formula & symmetry & system & method & remark & result & experiment \\
\hline
InGa₃PSb₃ & Amm2 & - & r2SCAN+D4 & - & formation enthalpy -0.17 eV/atom & - \\
PdPtZn₁₀ & C2/m & - & PET-OMat-S (machine-learned potential) & without LO-TO splitting & ω_max(Γ) 202 cm⁻¹ & - \\
PtO2F & C2221 & - & DFT (r2SCAN) & - & lowest optical-branch frequency at the BZ center (negative for an imaginary mode) 72.62 cm⁻¹ & - \\
Ra2YSbO6 & Immm & on the lattice of Ra2YBiO6 & hybrid DFT (HSE06) & - & theoretical energy gap 4.73 eV & - \\
BaZnO₂ & Cmcm & -1% (001) biaxial strain & hybrid DFT (HSE06) & - & theoretical minimum direct band gap 3.986 eV; strain energy E_s 2.047 meV/atom; average in-plane stress (σ_xx + σ_yy)/2 (tensile > 0) -2.347 GPa & - \\
LaCuZn₂Al & Imm2 & - & PET-OMat-S (machine-learned potential) & - & formation enthalpy -0.35 eV/atom & - \\
Li₂BaGeO₄ & I4̄2m & - & AFQMC & - & cohesive energy 4.952 eV/atom & - \\
ScTaO₄ & P2₁/c & - & DFT-PBEsol & - & effective mass of electrons 0.65 m_e & - \\
RbCu₄S₃ & P4/mmm & - & DFT-PBEsol & without LO-TO splitting & ω_max(Γ) 296 cm⁻¹ & - \\
Sb₂Se₂Te & R3m & under uniaxial strain of +1% in the [0001] direction & PET-MAD-S 1.6+D3(BJ) (machine-learned potential) & - & volume per atom 29.1 Å^3/atom & unstrained Sb2Se2Te (R3m): volume = 28.79 Å³/atom (diffraction) \\
Ba₂SnO₄ & Pbam & - & hybrid DFT (HSE06) & - & theoretical energy gap 3.58 eV & - \\
CsNO₃ & R3m & - & MACE-MPA-0 (machine-learned potential) & - & formation enthalpy -1.19 eV/atom & CsNO3 (P31): formation enthalpy = -506.1 kJ/mol (298.15 K, National Bureau of Standards evaluation of thermochemical measurements) \\